Computed values

At the HSE06 hybrid DFT level, zinc-blende AlP (F-43m) shows a lattice thermal conductivity along a at 300 K by the Boltzmann equation in HSE06 of 106.06 W/(m K), a lattice thermal conductivity along b at 300 K by the Boltzmann equation in HSE06 of 106.06 W/(m K), a lattice thermal conductivity along c at 300 K by the Boltzmann equation in HSE06 of 106.06 W/(m K), a free path beyond which half of the heat is carried at 300 K by the Boltzmann equation in HSE06 of 218.2 nm, a mean lattice thermal conductivity with one isotope of each element at 300 K by the Boltzmann equation in HSE06 of 106.06 W/(m K) and a share of the heat-carrying phonons' scattering that is by four-phonon collisions at 300 K by the Boltzmann equation in HSE06 of 8.4 %. As measured, AlP (F-43m) has a thermal conductivity of 90 W/(m K) (zincblende, 298 K).
According to r²SCAN, with HSE06's ε∞, Sr4V4O11 (C2) has a static permittivity of 17.1.
At the r2SCAN meta-GGA level, the (001) surface of zirconium vanadium oxide (ZrVO4) (No. 88) shows a surface energy of 1.05 J/m².
At the r2SCAN meta-GGA level, LiScGe2O6 (No. 61) shows a density of 4.12 g/cm³, an energy above competing phases of 2 meV/atom and a cohesive energy of 5.48 eV/atom.
According to HSE06 hybrid DFT, stannous fluoride (No. 92) has a volume of 20.2 Å³ per atom. Experiment gives SnF2 (P212121) a volume of 18.11 Å³/atom (diffraction).
According to r2SCAN meta-GGA, AgSn2Sb3 (Cc) has a net moment of 0.00 μB per atom.
According to r2SCAN meta-GGA, Sr2CuGa3 (P6/mmm) has a bulk modulus of 48 GPa.
According to r2SCAN meta-GGA, the Sc-Cr-Mn compound ScCrMn (No. 38) has a volume of 17.6 Å³ per atom.
According to Meep, on r²SCAN, yttrium copper silicide (YCuSi) (No. 194) has a wire-grid extinction ratio at 365 nm of 21.6 dB and a wire-grid transmittance at 365 nm of 67 %.
At the r²SCAN+U level, double perovskite Ca2CoReO6 shows an energy of formation of -2.43 eV per atom.
At the r2SCAN meta-GGA level, the Fe-Co compound Fe4Co (No. 139) shows a shear modulus of 94 GPa and a Young's modulus of 242 GPa.
At the r²SCAN+rVV10 level, wurtz-kesterite copper zinc silicon sulfide shows an energy of formation of -0.69 eV per atom.